Calculated properties

Calculations on W8NbTa2 (space group C2/m, No. 12) (at 6 GPa) with optPBE-vdW yield a volume of 16.4 Å^3/atom. Calculations on Ni4Pt3Co (space group Imm2, No. 44) with r2SCAN meta-GGA yield a volume of 12.6 Å^3/atom. Calculations on CoRuIrMgC (space group Pmmm, No. 47) with MACE-MPA-0 (machine-learned potential) yield a volume of 12.5 Å^3/atom. Calculations on B1 titanium(IV) carbide with DFT (PBEsol) yield a volume of 9.9 Å^3/atom. Measurements on it find a volume of 10.13 Å³/atom (diffraction). Calculations on Pt7Co (space group I4/mmm, No. 139) with EAM (force field) yield a volume of 14.5 Å^3/atom. With DFT (PBEsol), we obtain for NiWO4 (space group P2/c) (at 4 GPa) a volume of 10.2 Å^3/atom. In the lab, NiWO4 (P2/c) at ambient pressure shows a volume of 10.65 Å³/atom (diffraction). With HSEsol, we obtain for Nb4Ti (space group C2/m, No. 12) a volume of 17.3 Å^3/atom. Calculations on Cs3AsF6 (space group Fm-3m, No. 225) with SCAN+rVV10 yield a volume of 22.1 Å^3/atom. With r2SCAN meta-GGA, we obtain for In8IrCu3 (space group Pm-3m, No. 221) a volume of 21.0 Å^3/atom. Calculations on PF3 (phosphorus(III) fluoride) (space group Ama2, No. 40) (-1.5% biaxial strain in the (100) plane) with rev-vdW-DF2 yield a volume of 16.5 Å^3/atom. With GFN1-xTB (tight binding), we obtain for Pt2SnTiS8 (space group C2/m, No. 12) (+0.8% uniaxial strain along [001]) a volume of 19.1 Å^3/atom. Calculations on CN2OSe2 (space group P212121) (at 1 GPa) with r²SCAN+D3(BJ) yield a volume of 17.1 Å^3/atom. With DFT (PBEsol), we obtain for ordered PbS0.4Se0.2Te0.4 (space group I4mm, No. 107) (at 0.5 GPa) a volume of 29.4 Å^3/atom. Calculations on NbHf3Se7Te (space group P3m1, No. 156) with rev-vdW-DF2 yield a volume of 24.6 Å^3/atom. Calculations on Cu2HgSiS2TeSe (space group P1) (-3% biaxial strain in the (001) plane) with DFT (PBEsol) yield a volume of 21.1 Å^3/atom. Calculations on C2H6Hg (space group P21/c, No. 14) with rVV10 yield a volume of 10.6 Å^3/atom. With mBEEF, we obtain for Mg2Pd6B (space group Fm-3m, No. 225) a volume of 14.3 Å^3/atom. Calculations on ordered MoSe0.25Te1.75 (space group P3m1, No. 156) with vdW-DF2 yield a volume of 29.6 Å^3/atom. With PBEsol+D3, we obtain for PbGeAs2 (space group P-4m2, No. 115) a volume of 28.1 Å^3/atom. Calculations on C7H8S (space group P21, No. 4) (at 4 GPa) with rVV10 yield a volume of 8.5 Å^3/atom. Calculations on Bi2SnBa2 (space group Ibam, No. 72) with r2SCAN meta-GGA yield a volume of 42.5 Å^3/atom. Calculations on Al3CuCo3Ru (space group P4mm, No. 99) with r2SCAN meta-GGA yield a volume of 12.3 Å^3/atom. Calculations on K4Ca4AsP3 (space group I4mm) with r2SCAN meta-GGA yield a volume of 31.9 Å^3/atom. With HSE06+D3, we obtain for C24H18N6 (space group P-1, No. 2) (at 1 GPa) a volume of 9.2 Å^3/atom. Experimentally, C24H18N6 (P-1) at ambient pressure has a volume of 10.20 Å³/atom (298 K, diffraction).